First-principles data

compound & symmetry & case & expt. & theory & remark & result \\
\hline
ordered Ba0.5Ca0.5Th5P6 & P63/mmc & - & - & r2SCAN & - & K_0 97 GPa \\
La2WO6 & Pmn21 & - & - & HSE06 & - & theoretical electronic band gap 4.4 eV \\
Sr7Mg5Si8O28 & P1 & ion: Cu, by: interstitial, directions: 1 & - & a search for hops corrected in HSE06 (with a learned potential, which alone relaxed some or all structures) & here with no correction for the supercell's size & lowest barrier to long-range interstitial Cu migration with the HSE06 hybrid functional 2.29 eV \\
NiGaSb & F-43m & (111) surface, no spin & - & r2SCAN & - & surface energy per unit area 0.7 J/m² \\
Bi2O3 & C2/m & without spin polarization & Bi2O3 (P-421c): volume 16.88 Å³/atom (diffraction) & r2SCAN & - & atomic volume 18 Å3/atom \\
Ru14B9 & P63/mmc & - & - & r2SCAN & - & shear modulus of elasticity 165 GPa; Young's modulus 421 GPa \\
KSr2Cr4P4 & P4mm & - & - & r2SCAN+rVV10 & - & atomic volume 23 Å3/atom \\
PtSi2 & Fm-3m & (210) surface & - & r2SCAN & - & WF 4.9 eV \\
MgMnO4 & P-1 & (110) surface & - & r2SCAN & - & WF 6.5 eV \\
MnNb2O6 & P21/c & - & MnNb2O6 (columbite, Pbcn): density 5.26 g/cm³ (pycnometry) & r2SCAN & - & crystal density 5.30 g/cm^3; energy relative to competing phases 65 meV atom⁻¹; cohesive energy (E_coh) 6.37 eV per atom \\
Cu3O2(BO3) & P21/c & - & - & r2SCAN+U+rVV10 & - & crystal density 5.32 g/cm^3; energy relative to competing phases 49 meV atom⁻¹ \\
Ta2WC3 & P63mc & - & - & r2SCAN & - & shear modulus of elasticity 242 GPa; Young's modulus 590 GPa \\
β-NaFeO2-type LiInS2 & - & - & - & PBE0 & - & net magnetization 0.0 μB per atom \\
Ag5AlSn2 & Pmm2 & - & - & r2SCAN & - & crystal density 8.83 g/cm^3; energy relative to competing phases 117 meV atom⁻¹; cohesive energy (E_coh) 2.98 eV per atom; density of states at the Fermi level 0.27 per eV per atom \\
BaRh4Si3 & P4/mmm & - & - & r2SCAN & - & net magnetization 0.0 μB per atom \\
Li2HgCl4 & Fd-3m & - & - & r2SCAN+rVV10 & - & K_0 36 GPa \\
KHg4Ga5Se6S6 & P1 & - & - & r2SCAN & - & cohesive energy (E_coh) 2.92 eV per atom \\
(150) AgHIF surface & Cmc21 & - & - & r2SCAN+rVV10 & - & surface energy per unit area 0.2 J/m² \\
TiVInC & P63mc & - & - & PBEsol & - & K_0 139 GPa \\
SrZnSe2 & Pnma & (101) surface & - & r2SCAN & - & surface energy per unit area 0.4 J/m² \\
HfTe6 & C2/m & - & - & r2SCAN+D4 & - & theoretical electronic band gap 0.0 eV \\
(01-12) LaY(BO3)2 surface & R-3 & - & - & r2SCAN & - & surface energy per unit area 0.9 J/m² \\
(01-11) BiTe2 surface & P-3m1 & - & - & r2SCAN+rVV10 & perhaps lowered by a distortion & surface energy per unit area 0.3 J/m² \\
(011) Ni11OsP4 surface & P1 & without spin polarization & - & r2SCAN & - & surface energy per unit area 1.9 J/m² \\
SmNi4Sn2 & I4/mcm & - & - & r2SCAN & - & shear modulus of elasticity 33 GPa; Young's modulus 92 GPa \\
Ba2ZnSe3 & Pnma & - & - & r2SCAN+rVV10 & - & crystal density 5.40 g/cm^3; energy relative to competing phases -16 meV atom⁻¹; cohesive energy (E_coh) 4.25 eV per atom \\
MgBAsO5 & P21/c & - & - & r2SCAN & - & shear modulus of elasticity 118 GPa; Young's modulus 292 GPa \\
SrTh13RuS13 & Cmcm & - & - & r2SCAN+rVV10 & - & E_f -2.0 eV per atom \\
HfAl4C4 & P-3m1 & - & - & HSE06 & - & theoretical direct gap E_g^dir 1.38 eV; theoretical electronic band gap E_g with SOC included 0.48 eV; crystal density 5.30 g/cm^3; energy relative to competing phases 17 meV atom⁻¹ \\
Ta3VP4 & Pmm2 & - & - & PBEsol & - & theoretical electronic band gap 0.0 eV \\
Ag11V12O36 & C2 & - & - & r2SCAN+U & the magnetic order is undecided & maximum local magnetic moment 0.17 μB; min(E_non-FM) − E_FM 0.0 meV per magnetic atom \\
D022 VAl3 & - & - & - & r2SCAN & - & atomic volume 14 Å3/atom \\